CdPb3F8 [No. 221]
functional: DFT (PBEsol)
atomic volume: 15.9 A^3/atom

InBNAs [No. 160]
functional: DFT (PBEsol)
atomic volume: 13.3 A^3/atom

2H-SiC [No. 186], biaxial ε∥ = +0.8%, (11-20) plane
functional: MEAM (force field)
atomic volume: 10.5 A^3/atom
expt.: unstrained SiC (P63mc): volume 10.34 Å³/atom (diffraction)

rocksalt CsF [No. 225]
functional: DFT-LDA
atomic volume: 24.7 A^3/atom
expt.: volume 27.11 Å³/atom (diffraction)

3R-AgInO2, biaxial ε∥ = +3%, (0001) plane
functional: CHGNet 0.3.0 (machine-learned potential)
atomic volume: 16.1 A^3/atom
expt.: unstrained AgInO2 (R-3m): volume 14.63 Å³/atom (diffraction)

zinc-blende BeSe [F-43m], at 3 GPa
functional: DFT (PBEsol)
atomic volume: 16.4 A^3/atom

TiAl [No. 187], 3/3 superlattice
functional: PET-OMat-S (machine-learned potential)
atomic volume: 16.8 A^3/atom

cubic BaF2
functional: DFT-LDA
atomic volume: 18.7 A^3/atom
expt.: volume 19.86 Å³/atom (diffraction)

MoSi2-type Ti2Pd [No. 139], biaxial ε∥ = -1.5%, (001) plane
functional: MEAM (force field)
remark: doubtful: it relaxed to a cell whose proportions differ from the given one's by over 8%
atomic volume: 16.0 A^3/atom
expt.: unstrained Ti2Pd (I4/mmm): volume 16.00 Å³/atom (diffraction)

Al3BN4 [P-43m]
functional: DFT (PBE)
atomic volume: 9.4 A^3/atom

CdZnS2 [No. 115]
functional: PBE+D3(BJ)
atomic volume: 22.5 A^3/atom

rock-salt AgBr [Fm-3m]
functional: r2SCAN meta-GGA
atomic volume: 24.2 A^3/atom
expt.: volume 24.07 Å³/atom (diffraction)

β-cristobalite SiO2 [No. 122], external pressure of 4 GPa
functional: non-SCC DFTB (tight binding)
atomic volume: 12.0 A^3/atom
expt.: SiO2 (P3221) at ambient pressure: volume 12.55 Å³/atom (diffraction)

AlBN2 [No. 156], under uniaxial strain of -1.5% in the [1-100] direction
functional: DFT (PBEsol)
atomic volume: 8.1 A^3/atom

Au2S [No. 224], biaxial ε∥ = +1%, (001) plane
functional: PW91
atomic volume: 25.7 A^3/atom
expt.: unstrained Au2S (Pn-3m): volume 21.09 Å³/atom (diffraction)

rocksalt CaO [No. 225]
functional: DFT (PBE)
atomic volume: 14.1 A^3/atom
expt.: volume 13.92 Å³/atom (300 K, diffraction)